First-principles data

When a nanosheet of monoclinic WMoTe4 in #6 (1L) is calculated with PBE (remark: doubtful: it includes the strain energy of another functional's geometry), the ΔEf is -0.18 eV/atom.
When rhombohedral Li2BiSbO6 in #146 is calculated with PBE, the average electron effective mass is 0.46 m_0.
We ran r2SCAN on Si-site Ga in monoclinic Si2GeO6 in #5 (sublattice concentration 1/8) (remark: doubtful: it includes the strain energy of another functional's geometry) and found that its energy of substitution is 6.14 eV.
We ran LDA on a (110) film of HfC (about 10 Å thick, with N for the outermost C) (remark: doubtful) and found that its N(EF) is 0.329 states/eV per atom.
We ran LDA on delafossite PdCoO2 in R-3m and found that its cell volume per atom is 9.8 Å3/atom.
When bulk BaTeO3 (P21/m) is measured, the smallest direct gap is 3.8 eV (powder, diffuse reflectance). When the (0 0 1) face of monoclinic BaTeO3 in #11 (d_slab = 13.5 Å) is calculated with r2SCAN, the calculated Eg^dir is 3.162 eV.
When a nanosheet of rhombohedral Hf3SSe5 in #146 (2 layers thick) is calculated with LDA, the average electron effective mass is 0.35 m_0.
When Si-site Bi in tetragonal MoGeSi in #107 (sublattice concentration 1/9) is calculated with rev-vdW-DF2, the average DOS within approximately ±0.4 eV of the Fermi level is 0.217 states/eV per atom.
When a neutral Si-on-Ru antisite in CsCl-type RuSi (32-site supercell) is calculated with PBE, the mean radial displacement of the defect's first coordination shell (positive outward) is 0.045 angstrom and the largest displacement of a host atom is 0.045 angstrom.
We ran PBEsol on Fe-site Cu in a sheet of FeBr2 (dopant: Cu, 14.3%) and found that its E_vac − EF is 5.25 eV.
When Cl substituting for Se (site 1 of 3) in SnPt2Se6 in P-3m1 (1 in 24) is calculated with PBE (remark: doubtful: it includes the strain energy of another functional's geometry), the energy of substitution is 0.49 eV.
We ran LDA on Ag12Sn3Sb in Pmm2 and found that its average DOS within approximately ±0.4 eV of the Fermi level is 0.245 states/eV per atom.
When the (11-20) face of trigonal C7Si in #156 (d_slab = 4.0 Å) is calculated with PBEsol, the γ_surf is 2.54 J/m2.
When a (001) film of GeO2 (about 9 Å thick, with Se for the outermost O) is calculated with PBE, the ionization potential (IP) is 6.32 eV.
We ran PBEsol on layered LiTiO2 in R-3m and found that its cell volume per atom is 8.8 Å3/atom.
When the neutral O vacancy (next to 1 Al and 1 Ga) in rhombohedral In2GaAlO6 in #146 (40-site supercell) is calculated with PBEsol, the largest displacement of a host atom is 0.241 angstrom.